Simulation summary

When Ti3Mo2Pt (space group P4/mmm, #123) (at 6 GPa) is calculated with HISS, the volume is 15.0 Å3/atom.
When ZrSn2S5Se (space group P3m1, #156) is calculated with optB88-vdW, the volume is 23.7 Å3/atom.
When Ge3Si2C3 (space group Fmm2, #42) is calculated with PBEsol, the volume is 13.3 Å3/atom.
We ran r2SCAN on BaMgF2 (space group R-3m) and found that its volume is 23.4 Å3/atom.
When K3TeF (space group Pm-3m, #221) is calculated with PET-MAD-S 1.6 (machine-learned potential), the volume is 28.6 Å3/atom.
We ran r2SCAN on La3Zn2 (space group I4/mmm, #139) and found that its volume is 28.7 Å3/atom.
Experimentally, Zn3MoN4 (Pmn21) has a volume of 12.33 Å³/atom (295 K, diffraction). We ran PBEsol on Zn3MoN4 (space group I-42m, #121) and found that its volume is 11.9 Å3/atom.
When Ti3Au2NiGaAl2 (space group Amm2) is calculated with r2SCAN, the volume is 15.6 Å3/atom.
When Co2NiPt3Cu6 (space group C2/m) is calculated with HSE06, the volume is 13.1 Å3/atom.
When Nb3Mn2Pd (space group P4/mmm, #123) is calculated with MS0, the volume is 14.9 Å3/atom.
When In4SbPBi2 (space group I-4, #82) (+3% biaxial strain in the (001) plane) is calculated with PBEsol, the volume is 34.3 Å3/atom.
When LuCu2O4 (space group I41/a, #88) is calculated with MACE-MPA-0 (machine-learned potential), the volume is 10.7 Å3/atom.
We ran PBEsol on Al2NP (space group R3m, #160) (-4.5% biaxial strain in the (0001) plane) and found that its volume is 14.0 Å3/atom.
When unstrained YVO4 (I41/amd) is measured, the volume is 13.28 Å³/atom (diffraction). We ran r2SCAN on scheelite-type yttrium vanadate (+1% uniaxial strain along [001]) and found that its volume is 11.9 Å3/atom.
We ran vdW-DF2 on γ′-trinickel aluminide (+1% uniaxial strain along [001]) and found that its volume is 12.1 Å3/atom.
Experiment gives GeS2 (I-42d) a volume of 22.88 Å³/atom (diffraction). We ran r2SCAN+D3(BJ) on GeS2 (germanium(IV) sulfide) (space group Ibam, #72) and found that its volume is 25.7 Å3/atom.
When K2PbCl6 (space group P-3m1) is calculated with optB86b-vdW, the volume is 27.9 Å3/atom.
When CdSnAsSb (space group R3m, #160) (+3% uniaxial strain along [0001]) is calculated with rSCAN, the volume is 32.4 Å3/atom.
We ran r2SCAN+rVV10 on 1T-hafnium disulphide (space group P-3m1, #164) and found that its volume is 22.3 Å3/atom.
We ran HSE06 on VRuIr6 (space group P4/mmm, #123) and found that its volume is 13.7 Å3/atom.
We ran r2SCAN+rVV10 on Nb4Rh4SbAs3 (space group P-43m, #215) and found that its volume is 18.0 Å3/atom.
When SnPbSSe (space group Cm, #8) is calculated with r2SCAN, the volume is 27.5 Å3/atom.
We ran Hartree-Fock on BaGaH5 (space group F-43m) and found that its volume is 14.4 Å3/atom.
When TaSi4GeC4 (space group Cm, #8) is calculated with PET-OMat-S (machine-learned potential), the volume is 12.8 Å3/atom.